Simulation summary

Crystal, Symmetry, Case, Functional, Cell volume per atom [Å3/atom], experiment
Mg₃BN₃, "P4/mmm, no. 123", -, PET-MAD-S 1.6 (machine-learned potential), 10.7, Mg3BN3 (P63/mmc): volume 12.46 Å³/atom (diffraction)
MgZn2Cl6, C2/m, -, PET-MAD-S 1.6+D3(BJ) (machine-learned potential), 21.4, -
LaFe₂C₂, "Fmmm, no. 69", -, r²SCAN, 12.3, -
Be₂PN₃, "Cmc2₁, no. 36", at 2.5 GPa, PBEsol, 7.7, -
ScPdNiIn, F-43m, -, r²SCAN, 16.3, -
TiZr₅, "C2/m, no. 12", -, HSE06, 22.3, -
TaRhNiAu, "I4̄m2, no. 119", -, r²SCAN, 14.6, -
GaAl₃N₃As, "Cm, no. 8", -, HSE06, 13.3, -
K2TlVSe4, I-42m, at 1 GPa, PET-OMat-S+D3(BJ) (machine-learned potential), 28.0, -
TiS, P63/mmc, -, LDA, 14.0, volume 15.18 Å³/atom (diffraction)
Cu5Ge, R32, +2.4% biaxial strain in the (0001) plane, r2SCAN-L, 12.7, -
Ag₃CuPd₂Sn₂, "Amm2, no. 38", -, PBEsol, 16.5, -
Mg₂SiO₄, "P3̄m1, no. 164", uniaxially strained by +1.2% along [11̄00], PBEsol, 10.5, "unstrained Mg2SiO4 (Pnma): volume 10.37 Å³/atom (295 K, diffraction)"
ZnSn₄SeTe₄, "I4mm, no. 107", -, HISS, 29.8, -
γ′-Ni3Al, Pm-3m, -, HSE06, 11.1, -
ordered Ba₀.₅Sr₀.₅NbO₃, "Fm3̄m, no. 225", at 7.5 GPa, LDA, 12.4, -
BaMgLi2V2O8, P-3, -, PBEsol, 12.0, -
Rb₂WOCl₅, "I4mm, no. 107", uniaxially strained by +0.75% along [001], PET-OMat-S (machine-learned potential), 29.8, -
InGa3As4, R3m, -, HSE06, 24.3, -
half-Heusler TaRuSb, -, uniaxially strained by +1.2% along [001], LDA, 18.7, -
Y₂ScAg₃, "P4/mmm, no. 123", -, BEEF-vdW, 23.2, -
SrPb₂S₃, "P3̄m1, no. 164", -, AM05, 26.7, -
HfO2, C2/m, -, SevenNet-l3i5 (machine-learned potential), 14.7, HfO2 (P21/c): volume 11.53 Å³/atom (diffraction)
MgPb₃S₄, "C2/m, no. 12", -, PBEsol+U, 23.7, -